{"compound": "CaZnIn4", "system": "(110) film, about 13 Å thick (on the ordered crystal's own axes)", "method": "GAM", "DOS near E_F (about ±0.2 eV) [states/eV per atom]": 0.453}
{"compound": "RhTi5", "space_group": "P4/mmm, #123", "system": "W_Ti defect (next to 1 Rh and 12 Ti), substituted fraction x = 1/20", "method": "r2SCAN", "substitution energy E_sub [eV]": 0.18}
{"compound": "full-Heusler SnCo2Ti(110) surface", "system": "film thickness 6.4 Å", "method": "LDA", "remark": "doubtful: it includes the strain energy of another functional's geometry", "surface energy per unit area [J m⁻²]": 2.04}
{"compound": "NiAs-type TiSe", "system": "Al_Ti defect, substituted fraction x = 1/18", "method": "MS1", "remark": "doubtful: it includes the strain energy of another functional's geometry", "substitution energy E_sub [eV]": 2.43}
{"compound": "Cu3Zn", "space_group": "I4/mmm", "system": "Cd substituting for Zn, 1 in 9", "method": "r2SCAN-L", "remark": "doubtful: it includes the strain energy of another functional's geometry", "substitution energy E_sub [eV]": 0.68}
{"compound": "WVB2", "space_group": "Amm2, #38", "method": "PBEsol+DMFT", "largest persistent d-electron local moment in the paramagnet [μB]": 0.123, "max. d-shell μ_inst [μB]": 1.752, "quasiparticle mass enhancement factor m*/m_b": 1.121}
{"compound": "TiAl", "space_group": "Pmma", "system": "Zr substituting for Ti (next to 6 Al and 6 Ti), 1 in 16", "method": "r2SCAN+rVV10", "DOS near E_F (about ±0.4 eV) [states/eV per atom]": 0.921}
{"compound": "GaPd2Sc(10-10) surface", "space_group": "P63/mmc, #194", "system": "film thickness 3.7 Å", "method": "r2SCAN", "E_vac − E_F [eV]": 3.90}
{"compound": "YCu4Zn2", "space_group": "I4/mmm", "system": "(101) surface, 11.6 Å film", "method": "vdW-DF3-opt1", "E_vac − E_F [eV]": 4.77}
{"compound": "Cs2Na3LiAs2", "space_group": "Pm", "system": "neutral Li vacancy, 32-atom cell, from the pure elements", "method": "HSE06", "remark": "doubtful: it includes the strain energy of another functional's geometry", "defect formation enthalpy ΔH_f [eV]": 1.44}
{"compound": "Rh3Ti4", "space_group": "R-3, #148", "system": "neutral Ti_Rh defect, 28-atom cell, Rh-rich growth conditions", "method": "optB88-vdW", "remark": "doubtful: it includes the strain energy of another functional's geometry", "defect formation enthalpy ΔH_f [eV]": 2.35}
{"compound": "NbWO4", "space_group": "I41md", "system": "neutral Nb vacancy, 36-atom cell", "method": "r2SCAN", "mean outward NN displacement Δr around the defect [Å]": 0.077, "largest displacement of a host atom [Å]": 0.439}
{"compound": "Pt4Sr2Si3", "space_group": "I-4m2, #119", "method": "r2SCAN", "unit-cell parameter a [Å]": 4.174, "c lattice constant [Å]": 20.11, "density [g/cm^3]": 9.853, "average nearest-neighbor distance [Å]": 2.599, "shortest nearest-neighbor distance [Å]": 2.402}
{"compound": "IrCo2Ni2Al5", "space_group": "P4mm", "system": "neutral Ni vacancy (next to 8 Al, 2 Co and 4 Ni), 40-atom cell", "method": "r2SCAN", "DOS near E_F (about ±0.4 eV) [states/eV per atom]": 0.339, "spin polarisation of the electronic states near the Fermi level [%]": 14.67, "net spin magnetization integrated over the cell [μB]": 5.374, "maximum local spin moment [μB]": 0.841}
{"compound": "CrSCl", "space_group": "Pmmn, #59", "system": "two-dimensional structure, 2 monolayers", "method": "rVV10", "maximum local spin moment [μB]": 2.815}
{"compound": "Pd2YSi2", "space_group": "I4/mmm, #139", "method": "r2SCAN", "unit-cell parameter a [Å]": 4.131, "c lattice constant [Å]": 9.941, "density [g/cm^3]": 7.008, "average nearest-neighbor distance [Å]": 2.539, "shortest nearest-neighbor distance [Å]": 2.324, "experimental value": "a = 4.128, c = 9.857 Å (powder, X-ray diffraction)"}
{"compound": "AuNbZr2", "space_group": "P4/mmm, #123", "system": "neutral V_Nb defect, 32 atoms/cell", "method": "PBEsol", "DOS near E_F (about ±0.4 eV) [states/eV per atom]": 1.036}
{"compound": "Sr3MgIn", "space_group": "Cmcm", "system": "(010) surface, 11.0 Å film", "method": "LDA", "DOS near E_F (about ±0.2 eV) [states/eV per atom]": 0.805}
{"compound": "Hf5S4Se6", "space_group": "P-1, #2", "system": "As_S defect (site 2 of 2), substituted fraction x = 1/8", "method": "r2SCAN+D3(BJ)", "substitution energy E_sub [eV]": 2.92}
{"compound": "PdTi5", "space_group": "Cmmm, #65", "system": "Ta_Ti defect (site 2 of 3), substituted fraction x = 1/20", "method": "SevenNet-0 (machine-learned potential)", "substitution energy E_sub [eV]": 0.12}
{"compound": "ZnAgYLa(110) surface", "space_group": "F-43m, #216", "system": "film thickness 12.9 Å", "method": "HSEsol", "DOS near E_F (about ±0.2 eV) [states/eV per atom]": 0.755}
{"compound": "OsOCl2", "space_group": "Immm, #71", "method": "HSE06+D3(BJ)", "DOS near E_F (about ±0.2 eV) [states/eV per atom]": 0.176, "Fermi-surface average of v_F [10⁵ m/s]": 10.15}
{"compound": "CuPt7", "space_group": "Fm-3m, #225", "method": "optB88-vdW", "DOS near E_F (about ±0.4 eV) [states/eV per atom]": 1.170}
{"compound": "AuNi3", "space_group": "I4/mmm, #139", "method": "AM05", "DOS near E_F (about ±0.4 eV) [states/eV per atom]": 1.503, "spin polarisation of the electronic states near the Fermi level [%]": -62.87, "maximum local spin moment [μB]": 0.573}